DFT results

compound  symmetry  system  theory  remark  result  experimental value
cubic Rh2AuGe  No. 225  -  SevenNet-0 (machine-learned potential)  doubtful: the cell is unstable against strain in DFT  C11 201.2 GPa; C12 191.8 GPa; C44 -111.9 GPa  -
orthorhombic Rb2SiSb2  No. 72  +1% biaxial strain in the (010) plane, other dimensions held  DFT (PBEsol)  -  theoretical band gap 0.6 eV  -
orthorhombic HfPd  No. 51  on the lattice of TiPd  WC  -  theoretical band gap 0.0 eV  -
rhombohedral CaS2C2O6F6  No. 148  +2.4% biaxial strain in the (0001) plane, other dimensions held  PBEsol+D3  -  theoretical smallest direct gap 7.065 eV  -
KMoBr6  R-3m  -  MS0  -  hole effective mass (harmonic mean over directions) 8.188 m₀; largest single-site spin moment (m_max) 0.930 μ_B  -
rhombohedral Cd3Al2S5Se  No. 146  -  HSE06 hybrid DFT  -  theoretical band gap 3.0 eV  -
rhombohedral LiScO2  No. 166  -  B3LYP  -  lowest optical-branch frequency at the BZ center (negative for an imaginary mode) -86.63 1/cm  -
HfZrO4  P4/nmm  -  DFT (PBEsol)  -  enthalpy of formation -3.6 eV atom⁻¹  -
tetragonal Co2B  No. 140  at 7.5 GPa  DFT (PBEsol)  -  density of states within about 0.2 eV of the Fermi energy 1.040 states/eV per atom; spin polarisation near the Fermi level -48.04 %; largest single-site spin moment (m_max) 0.886 μ_B  Co2B (tetragonal I4/mcm) at ambient pressure: ordered moment 0.76 μB (for Co, magnetization)
orthorhombic Ba3CaO4  No. 65  -  DFT-LDA  -  average volume per atom 18 A^3/atom  -
hexagonal Sn4C2TeSe  No. 187  -  PBEsol+D3(BJ)  -  average volume per atom 19 A^3/atom  -
hexagonal In5C3As  No. 186  -  SevenNet-0 (machine-learned potential)  without LO-TO splitting  top zone-centre optical mode 555 1/cm  -
tetragonal Y5CoAu4  No. 123  -  DFT (PBEsol)  -  average volume per atom 22 A^3/atom  -
tetragonal V2MoSi2  No. 127  -  HSE06 hybrid DFT  without LO-TO splitting  top zone-centre optical mode 517 1/cm  -
rhombohedral Li2CaAg2As2  No. 166  -0.75% uniaxial strain along [0001]  PET-MAD-S 1.6 (machine-learned potential)  -  ΔE vs. the undeformed cell 0.306 meV/atom; tension-positive uniaxial stress -0.658 GPa  -
Pb3O4  Pbam  at 3 GPa  HSE06 hybrid DFT  -  average volume per atom 16 A^3/atom  Pb3O4 (P42/mbc) at ambient pressure: volume 18.20 Å³/atom (293 K, diffraction)